Within r2SCAN+rVV10, BaSrTa2O6 (space group P4/mmm) (+2.4% shear strain between [001] and [110]) is found to have a DOS within ~0.2 eV of E$_{F}$ of 0.241 states/eV per atom, an energy relative to the unstrained structure of 1.529 meV atom⁻¹ and a shear stress τ of 1.581 GPa. Within PBE0+SOC, rhombohedral Zn$_{2}$ZrTiO$_{6}$ (space group R3) is found to have a calculated band gap E$_{g}$ of 5.68 eV. rock-salt lead selenide (applied [001]–[110] shear of +5.4%) was studied in HSE06, where its calculated minimum direct band gap equals 0.737 eV, its energy relative to the unstrained structure equals 5.083 meV atom⁻¹ and its shear stress τ equals 1.026 GPa. Measurements on unstrained PbSe (rocksalt, Fm-3m) find a smallest direct gap of 0.29 eV (300 K). Within r²SCAN, monoclinic Li$_{2}$Zn$_{2}$AsP (space group Cm) (ε = +2.4% along [100], all other strain components zero) (remark: without LO-TO splitting) is found to have a maximum zone-center phonon frequency (no LO-TO splitting) of 342 cm⁻¹. Within LDA, rhombohedral ThCdNAs (space group R$\bar{3}$m) is found to have a calculated band gap E$_{g}$ of 0.38 eV. Within PBEsol, rhombohedral Ga$_{2}$NAs (space group R3m) is found to have a bulk modulus B of 96 GPa. rhombohedral ZnPtO$_{3}$ (space group R3c) was studied in B3PW91, where its volume equals 10.6 Å^3/atom. Within r2SCAN+rVV10, rhombohedral nickel(II) sulfide (space group R$\bar{3}$m) is found to have a volume of 15.7 Å^3/atom. As measured, NiS (R3m) has a volume of 14.02 Å³/atom (diffraction).